DFT results

| Formula | Space group | Method | Volume [Å3/atom] | lab value |
|---|---|---|---|---|
| SrHCl | P4/nmm | PBEsol+D3 | 18.3 | volume = 19.55 Å³/atom (diffraction) |
| ordered Sn$_{0.0625}$Si$_{0.4375}$Ge$_{0.5}$ | F$\bar{4}$3m | DFT (LDA) | 21.6 | - |
| MgNi$_{2}$O$_{4}$ | I4$_{1}$/a | SevenNet-0 (machine-learned potential) | 10.3 | - |
| CdI2-type MgBr2 | P-3m1 | PBE+D3(BJ) | 26.3 | - |
| Pb8Se3STe4 | I4/mmm | DFT-PBEsol | 30.7 | - |
| TiNbRu$_{2}$ | P4/mmm | DFT-PBE | 15.2 | - |
| CsHgSbSe3 | Cmc21 | DFT (LDA) | 29.7 | - |
| Au5As | R32 | DFT-PBEsol | 17.2 | - |
| rock-salt PbTe | Fm-3m | PET-OMAD-S (machine-learned potential) | 33.4 | volume = 33.60 Å³/atom (diffraction) |
| CsHClF | Ima2 | DFT-PBEsol | 24.1 | - |
| ordered MoS$_{0.25}$Te$_{1.75}$ | Pm | PBE+D3(BJ) | 23.3 | - |
| beta-Ge3N4 | P63/m | DFT-PBEsol | 12.4 | - |
| ordered Al$_{0.75}$Ga$_{0.25}$P | P$\bar{4}$3m | PET-MAD-S 1.6 (machine-learned potential) | 20.5 | - |
| ordered Rb$_{0.75}$Na$_{0.25}$ | Fm$\bar{3}$m | PET-OMat-S (machine-learned potential) | 74.6 | - |
| ordered Ga$_{0.6}$Al$_{0.4}$As$_{0.6}$P$_{0.4}$ | Cm | DFT-PBE | 22.6 | - |
| TiW$_{2}$ | C2/m | DFT-PBE | 16.1 | - |
| InGa2Al2P5 | Pm | DFT-PBEsol | 21.2 | - |
| BaCd$_{2}$P$_{2}$ | P$\bar{3}$m1 | DFT-r2SCAN | 25.8 | - |
| ordered In$_{0.5}$Al$_{0.25}$Ga$_{0.25}$Se$_{0.5}$Te$_{0.5}$ | Pm | r²SCAN+D4 | 30.4 | - |
| Al4Sb3N | P-43m | DFT (LDA) | 22.5 | - |
| SnSi | Cmc21 | DFT-PBEsol | 26.9 | - |
| ordered AlSb$_{0.75}$As$_{0.25}$ | P$\bar{4}$3m | PET-OMat-S (machine-learned potential) | 28.5 | - |
| ZrTi2 | P6/mmm | DFT-PBEsol | 18.6 | - |
| ordered CeAlGe$_{0.5}$Si$_{0.5}$ | Imm2 | DFT-PBE | 21.9 | - |